First-principles data

Compound & Space group & Case & experiment & Theory & Remark & Result \\
\hline
ordered CoSe$_{0.5}$S$_{0.5}$ & P$\bar{3}$m1, no. 164 & - & - & SOGGA & - & average DOS within approximately ±0.4 eV of the Fermi level 0.975 states/eV per atom \\
Co$_9$Ga$_2$Zn & P4/mmm, no. 123 & - & - & PBEsol+SOC & - & net magnetic moment μ 1.04 μB per atom \\
BaFeO$_6$Sb & P312, no. 149 & spins alternating (10-11) planes & - & DFT (r2SCAN) & - & density ρ 5.180 g cm⁻³; nearest-neighbor distance averaged over all atoms 1.969 Å \\
MoSe$_4$Sn & Cm, no. 8 & - & - & hybrid DFT (HSE06) & - & average DOS within approximately ±0.2 eV of the Fermi level 0.282 states/eV per atom \\
BiIn$_3$O$_7$ & Cmcm, no. 63 & - & - & DFT (r2SCAN) & - & formation energy per atom -1.48 eV per atom \\
CoHfInPd & P4/nmm, no. 129 & - & - & DFT (r2SCAN) & doubtful & average DOS within approximately ±0.4 eV of the Fermi level 0.415 states/eV per atom; spin polarization P close to the Fermi level 12.36 %; largest local magnetic moment (spin contribution) 1.451 μ_B \\
C$_6$H$_{11}$AuCl$_2$S$_3$ & P2$_1$2$_1$2$_1$, no. 19 & +1% uniaxial strain along [001] & unstrained C6H11AuCl2S3 (P212121): volume = 12.50 Å³/atom (173 K, diffraction) & rVV10 & - & average volume per atom 12.2 Å3/atom \\
AgAlSe$_2$ & Amm2, no. 38 & - & - & hybrid DFT (HSE06) & doubtful: it includes the strain energy of another functional's geometry & formation energy per atom -0.62 eV per atom \\
AsCl$_5$ & C2/m, no. 12 & at 0.5 GPa & - & GW (G0W0 from r2SCAN) & - & theoretical minimum direct band gap 3.081 eV \\
ordered Mn$_8$Sn$_{0.5}$Ge$_{0.5}$ & C2/m, no. 12 & +1.2% uniaxial strain along [010] & - & DFT (r2SCAN) & - & a-axis length 8.318 Å; b-axis length 7.647 Å; cell parameter along the c axis 7.018 Å; density ρ 8.774 g cm⁻³; nearest-neighbor distance averaged over all atoms 2.328 Å; min. Ge–1NN distance 2.563 Å \\
FeLuSi & I4/mmm, no. 139 & - & - & PET-OMat-S (machine-learned potential) & - & frequency of the lowest Γ-point optical mode (negative values denote imaginary frequencies) 93.37 cm-1 \\
CsNa2P & Fm-3m & - & - & OFR2 & - & average volume per atom 26.3 Å3/atom \\
Ar & Im-3m & at 2 GPa & - & r2SCAN+D3(BJ) & - & average volume per atom 29.2 Å3/atom \\
Tl2Te & P-3m1 & +4.5% biaxial strain in the (0001) plane & - & hybrid DFT (HSE06) & doubtful: two programs disagree under PBEsol & energy relative to the unstrained structure 12.32 meV atom⁻¹ \\
CoGe$_2$Ta$_2$ & C2/m, no. 12 & - & - & DFT-LDA & - & average DOS within approximately ±0.2 eV of the Fermi level 0.598 states/eV per atom \\
Pd5Cu2Sb & I4/mmm & - & - & hybrid DFT (HSE06) & - & average DOS within approximately ±0.2 eV of the Fermi level 0.349 states/eV per atom \\
Nb$_3$Ru & Cmcm, no. 63 & +3% biaxial strain in the (001) plane & - & OFR2 & - & average DOS within approximately ±0.2 eV of the Fermi level 0.616 states/eV per atom \\
BePb$_5$S$_3$Se$_3$ & P3m1, no. 156 & - & - & DFT (r2SCAN) & - & formation energy per atom -0.51 eV per atom \\
Al$_2$IrMg$_4$Pt & P$\bar{6}$m2, no. 187 & -1% biaxial strain in the (0001) plane & - & PET-OMAD-S (machine-learned potential) & - & average volume per atom 17.2 Å3/atom \\
cubic SiV$_3$ & - & - & band gap = 0 eV (a metal, no gap) & PBEsol+DMFT & - & theoretical E$_g$ 0.00 eV \\
GaHg$_2$NaS$_4$ & I$\bar{4}$2m, no. 121 & - & - & DFT (PBEsol) & - & elastic constant C$_{13}$ 44.21 GPa; elastic constant C$_{33}$ 48.56 GPa; elastic constant C$_{44}$ 21.32 GPa; VRH Poisson's ratio 0.371; speed of sound (longitudinal, polycrystalline) 3.582 km s⁻¹; v$_t$ (polycrystal) 1.623 km s⁻¹ \\
F$_3$Np & P6$_3$/mmc, no. 194 & - & - & DFT (PBEsol) & doubtful & average DOS within approximately ±0.2 eV of the Fermi level 1.895 states/eV per atom; spin polarization P close to the Fermi level 100 %; largest local magnetic moment (spin contribution) 3.438 μ_B \\
tetragonal scheelite BiVO4 & I41/a & +1.6% biaxial strain in the (001) plane, other dimensions held & - & DFT (PBEsol) & - & CBM effective mass 1.10 mₑ \\
SSeW & P3m1, no. 156 & P3m1 order with 33% unlike pairs & - & GAM & doubtful: it includes the strain energy of another functional's geometry & energy relative to the P3m1 ordering with 13% unlike pairs 0.047 meV atom⁻¹ \\